LDA gives a sheet of WMoO6 (Amm2) (1 layer) (remark: doubtful) an E$_{vac}$ − E$_{VBM}$ of 8.9 eV.

PBE predicts that iron-site manganese (MnFe) in B2 iron rhodium (Pm$\bar{3}$m, cubic) (6.25% Mn-doped) (remark: doubtful) has a DOS within ~0.4 eV of E$_F$ of 0.848 states/eV per atom and a degree of spin polarisation around E$_F$ of -61.63 %.

PBE gives a two-dimensional (2D) nanosheet of Hf$_2$S$_4$Se$_3$TeZr$_2$ an average electron effective mass of 0.35 m_e.

PBE predicts that the (11$\bar{2}$0) facet of MoN$_2$W (P3m1, trigonal) (5.9 Å thin film) has an average nearest-neighbor distance of 1.968 angstrom, a height difference between the highest and lowest nuclei in the film of 4.697 angstrom and a shortest nearest-neighbor distance of 1.928 angstrom.

PBE+D3(BJ) gives the (010) facet of AlGaN$_2$ (Pmc2$_1$, orthorhombic) (10.9 Å thin film) a CBM depth below vacuum of 3.5 eV.

MACE-MPA-0 (machine-learned potential) gives AuGaGeTe$_4$ (I$\bar{4}$, tetragonal) a heat of formation of -0.2 eV/atom.

rev-vdW-DF2 gives the neutral vacancy (VC) (site 2 of 2) in carbon (R$\bar{3}$m, rhombohedral) (36 atoms per supercell) (remark: doubtful: the cells may differ in a second way, such as a distortion that only some of them made, so their differences needn't come from the stated change) a max. displacement of host atoms of 0.167 angstrom.

SevenNet-0 (machine-learned potential) gives Al$_6$Co$_2$NiRu$_3$ (P$\bar{3}$m1, trigonal) an average volume per atom of 13 Å3/atom.

PBE gives a (001)-oriented slab of magnesium oxide (~8 Å thick, outermost Mg replaced by Ni) a magnetic moment of 0.4 Bohr magnetons per atom.

PBE predicts that BaFeF4 (Cmc21) has a lattice constant a of 4.337 angstrom, a cell length b of 15.13 angstrom and a unit-cell parameter c of 5.824 angstrom. Measurements on it find a = 4.24 Å (on the paper's own axes).

PET-MAD-S 1.6 (machine-learned potential) predicts that C$_3$NbV$_2$ (Immm, orthorhombic) has a G$_H$ of 144.4 GPa, a Hill Young's modulus E$_H$ of 363.0 GPa, a maximum zone-centre phonon frequency ω$_{max}$ of the modelled cell of 617.6 cm-1, a ΔE$_{mix}$ vs. Fm$\bar{3}$m NbC and Fm$\bar{3}$m VC of 31.64 meV per atom, an isotropic Poisson ratio (VRH) of 0.257 and an aggregate compressional wave velocity V$_P$ of 8.245 km/s.

PBEsol gives the (010) surface of Nb2WMo (Cmm2) (4.6 Å film) (remark: doubtful: it includes the strain energy of another functional's geometry) a surface energy per unit area of 3.0 J/m².